Simulation summary

Hf₂NSe in P6₃/mmc, no. 194 | GGA-PBEsol | C33 302.3 GPa | C44 121.2 GPa | Poisson's ratio (Hill) 0.277 | vL (polycrystal) 4.924 km s⁻¹ | vt (polycrystal) 2.736 km s⁻¹ | Debye temperature ΘD from the average sound velocity 367.9 K
rock-salt ZrN in Fm-3m | HSEsol | calculated band gap 0.0 eV [lab value: band gap = 0 eV (a metal, no gap)]
CdGe₂As₂ in R3̄m, no. 166 | BEEF-vdW | formation energy per atom 0.1 eV/atom
Ti3WRu4 in P4/mmm | PET-OMat-S (machine-learned potential) (remark: without LO-TO splitting) | maximum zone-center phonon frequency (no LO-TO splitting) 348 cm⁻¹
MgNi₂In in P6₃/mmc, no. 194 | GGA-PBEsol | compression modulus 115 GPa
NbNiSi in Imma, no. 74 | r²SCAN | mean density of states in a window of roughly ±0.2 eV centred on EF 0.636 states/eV per atom | unscreened plasma energy averaged over polarisation directions 3.428 eV | mean ρ0 × λ over crystal directions 15.17 10⁻¹⁶ Ω m²
ordered Mg₀.₂₅Zn₀.₇₅S₀.₇₅Te₀.₂₅ in P3m1, no. 156 | HSE | cell volume per atom 23 Å3/atom
BaPt₂In in R3̄m, no. 166 | HSEsol+SOC | cell volume per atom 25 Å3/atom
ZrTi₂Al₂ in P4/mbm, no. 127 | r²SCAN | formation energy per atom -0.4 eV/atom
KPSSe2 in Immm | GGA-PBEsol (remark: doubtful) | one-third of the trace of the high-frequency dielectric tensor 5.596 | directionally averaged long-wavelength refractive index 2.365
Ca₅B₃O₉F in Cm, no. 8, +0.75% uniaxial deformation along [010] | GGA-PBEsol | cell volume per atom 12 Å3/atom [lab value: unstrained Ca5B3O9F (Cm): volume = 12.59 Å³/atom (diffraction)]
ordered MgLaCuSi₁.₅Ge₀.₅ in C2, no. 5 | r²SCAN | frequency of the lowest Γ-point optical mode (negative values denote imaginary frequencies) 79.38 cm⁻¹
SbAsN₆ in R3, no. 146 | PET-OMAD-S (machine-learned potential) | formation energy per atom 0.9 eV/atom
Ag₃PSe₄ in P4̄3m, no. 215 | PET-OMAD-S (machine-learned potential) | formation energy per atom 0.0 eV/atom
ordered TiTe₂.₅S₀.₅ in Pm, no. 6 | HSE06+D3(BJ) | calculated band gap 0.0 eV
HfRuTiSi₂ in I4̄m2, no. 119, cell parameters taken from HfRuNiSi₂ | HISS | calculated band gap 0.0 eV
MgLuY in I4mm, no. 107 | HSE | ⟨vF⟩ 3.077 10⁵ m/s
half-Heusler TiIrSb in F-43m, -2.4% uniaxial strain along [110] | AM05 | cell volume per atom 19 Å3/atom
LaBiAl₂O₆ in R3, no. 146 | GGA-PBEsol | cell volume per atom 11 Å3/atom
SiGeN₂O in P1, no. 1 | r²SCAN | cell volume per atom 12 Å3/atom
MnIn₂S₂Se₂ in P1, no. 1 | HSE | maximum local spin moment 4.485 Bohr magnetons
ordered HfAuIn₀.₇₅Ga₀.₂₅ in P4̄3m, no. 215 | LDA | reciprocal of the direction-averaged inverse hole effective mass 0.550 m0
NbRhCo4 in F-43m | HSE | mean density of states in a window of roughly ±0.2 eV centred on EF 0.463 states/eV per atom | electron spin polarization in an energy window around EF -57.69 % | maximum local spin moment 2.126 Bohr magnetons
FePdPt₂ in P4/mmm, no. 123, -1.5% uniaxial deformation along [110] | HSE (remark: doubtful) | electron spin polarization in an energy window around EF -30.90 %